monoclinic Tm₂Si₉B₃₆C in No. 8 was studied in DFT-r2SCAN, where its cell volume per atom equals 10.1 Å3/atom.

triclinic Sr₇ZnAl₁₆Si₁₆O₆₄ in No. 1 was studied in DFT (LDA), where its cell volume per atom equals 13.2 Å3/atom.

Within r2SCAN+rVV10, orthorhombic Ho₃GaS₆ in No. 36 is found to have a cell volume per atom of 22.2 Å3/atom.

Na2TeO4 in Pbcn was studied in r2SCAN+rVV10, where its cell volume per atom equals 12.8 Å3/atom. Experimentally, it has a volume of 13.22 Å³/atom (diffraction).

Ca3Pd2 in R-3 was studied in DFT-PBEsol, where its cell volume per atom equals 25.0 Å3/atom.

Within DFT-r2SCAN, orthorhombic HfTaB₃ in No. 63 is found to have a cell volume per atom of 10.4 Å3/atom.

Within r2SCAN+rVV10, cubic YAg₂In in No. 225 is found to have a cell volume per atom of 20.7 Å3/atom. When it is measured, the volume is 20.66 Å³/atom (diffraction).

orthorhombic Ag₂HgGeTe₂S₂ in No. 42 was studied in r2SCAN+rVV10, where its cell volume per atom equals 27.1 Å3/atom.

Within DFT-r2SCAN, orthorhombic V₄GaC₂ in No. 63 is found to have a cell volume per atom of 11.2 Å3/atom.

cubic Sc₄ZnGa₁₂ in No. 229 was studied in DFT-r2SCAN, where its cell volume per atom equals 17.3 Å3/atom.

Within DFT-r2SCAN, orthorhombic Sm₃GaS₆ in No. 36 is found to have a cell volume per atom of 24.1 Å3/atom.

Within r2SCAN+rVV10, triclinic InI₂Br in No. 1 is found to have a cell volume per atom of 36.7 Å3/atom.

Within DFT-r2SCAN, orthorhombic dicobalt silicide is found to have a cell volume per atom of 10.4 Å3/atom. When it is measured, the volume is 10.89 Å³/atom (diffraction).

beta-BBO (barium borate) was studied in DFT-r2SCAN, where its cell volume per atom equals 13.8 Å3/atom. Experiment gives BaB2O4 (R3c) a volume of 13.66 Å³/atom (163 K, diffraction).

Within DFT-r2SCAN, orthorhombic La₃FeO₆ in No. 36 is found to have a cell volume per atom of 15.8 Å3/atom.

monoclinic Zr₃Mo₈SiO₃₂ in No. 5 was studied in r2SCANh, where its cell volume per atom equals 12.7 Å3/atom.